HSE06 hybrid DFT run on marcasite FeS2 finished: calculated smallest direct gap = 2.728 eV
HSE06 hybrid DFT run on ordered Ge0.5Si0.5O2 (space group P21) finished: calculated smallest direct gap = 5.739 eV
HSEsol run on La2Lu2N3F3 (space group Pm), -1% biaxial strain in the (001) plane finished: calculated smallest direct gap = 3.019 eV
HSE06@PBE run on ordered Cs0.6K0.4Cl (space group P4/mmm), lattice parameters set to Cs3Rb2Cl5 values finished: calculated smallest direct gap = 6.009 eV
r²SCANh run on Al5InN6 (space group P-3m1) finished: calculated smallest direct gap = 4.911 eV
HSE06@PBE run on ordered Mg0.5Hg0.5S (space group R3m), +3% (0001) biaxial strain finished: calculated smallest direct gap = 1.544 eV
r2SCAN meta-GGA run on In6AsSb5 (space group P3m1), +3% (0001) biaxial strain (remark: doubtful: the gap is so narrow that the bands may be crossed or inverted) finished: calculated smallest direct gap = 0.163 eV
GW (G₀W₀@PBEsol) run on CdTe finished: calculated smallest direct gap = 1.383 eV [measured: band gap = 1.47 eV (direct)]
GW (G₀W₀@PBEsol) run on SrSnS3 (space group R3m), P = 3 GPa finished: calculated smallest direct gap = 0.884 eV
RPBE run on YScAlN3 (space group P3m1) finished: calculated smallest direct gap = 1.571 eV
DFT (PBEsol) run on ordered AlP0.5As0.5 (space group R3m), lattice parameters set to Ga2PAs values finished: calculated smallest direct gap = 2.103 eV
HSE06@PBE run on CdIn2Se4 (space group I-42m), +1.2% (001) biaxial strain finished: calculated smallest direct gap = 1.468 eV [measured: unstrained CdIn2Se4 (β): smallest direct gap = 1.49 eV (300 K, absorption)]
HSE06@PBE run on BaCdOS (space group Cmcm) finished: calculated smallest direct gap = 2.744 eV
DFT (PBEsol) run on ZrSiC2 (space group P63mc) finished: calculated smallest direct gap = 0.834 eV
HSEsol run on zinc-blende ScN (space group F-43m) finished: calculated smallest direct gap = 3.605 eV [measured: ScN (rock-salt, Fm-3m): smallest direct gap = 2.1 eV]
HSE06@PBE run on ordered GaP0.4As0.6 (space group Imm2), +1% strain applied along the [010] axis finished: calculated smallest direct gap = 1.735 eV [measured: unstrained GaP0.4As0.6 (alloy, F-43m): band gap = 1.91 eV (300 K)]
PBE0@PBE run on cassiterite (SnO2), -2% strain applied along the [001] axis finished: calculated smallest direct gap = 3.576 eV [measured: unstrained SnO2 (rutile, P42/mnm): band gap = 3.54 eV (298 K, direct)]
HSE06@PBE run on BiSb3Se2Te4, two-dimensional (2D) nanosheet, uniaxially strained by +1% along a shortest lattice vector finished: calculated smallest direct gap = 1.289 eV
GW (G₀W₀@LDA) run on cubic perovskite AgTaO3 finished: calculated smallest direct gap = 3.897 eV
HSE06@PBE run on ordered AgTa0.5Nb0.5O3 (space group R-3) finished: calculated smallest direct gap = 3.577 eV
HSE06 hybrid DFT run on CaVAsO6 (space group Cm), -1% biaxial strain in the (001) plane finished: calculated smallest direct gap = 3.927 eV
DFT (PBE) run on ordered Hf0.75Zr0.25O2 (space group P1) finished: calculated smallest direct gap = 4.344 eV
HSE06@PBE run on ordered Si0.25Ge0.75O2 (space group Immm) finished: calculated smallest direct gap = 3.745 eV
HSE06 hybrid DFT run on ordered SnS0.125Se0.5Te0.375 (space group Pm) finished: calculated smallest direct gap = 1.108 eV
optB88-vdW run on ZrGeTe4 (space group Cmc21) finished: calculated smallest direct gap = 0.222 eV
DFT (PBEsol) run on Pb3STe2 (space group I4/mmm), -2.4% strain applied along the [001] axis finished: calculated smallest direct gap = 0.172 eV
r2SCAN meta-GGA run on KBiHf2O6 (space group Pmm2) finished: calculated smallest direct gap = 3.882 eV
HSE06 hybrid DFT run on AlInGa2O6 (space group P-3m1) finished: calculated smallest direct gap = 3.945 eV
GW (G₀W₀@PBEsol) run on Ag2GaAlO4 (space group P-3m1) finished: calculated smallest direct gap = 3.665 eV
DFT (PBE) run on Sn6SiO8 (space group P63mc), +1% strain applied along the [0001] axis finished: calculated smallest direct gap = 1.859 eV
GW (G₀W₀@PBE) run on cubic SrF2 (space group Fm-3m), +1% (110) biaxial strain finished: calculated smallest direct gap = 10.23 eV
GW (G₀W₀@LDA) run on rhombohedral BaTiO3 (space group R3m) finished: calculated smallest direct gap = 4.671 eV [measured: BaTiO3 (P4mm): smallest direct gap = 3.05 eV (298 K, optical absorption)]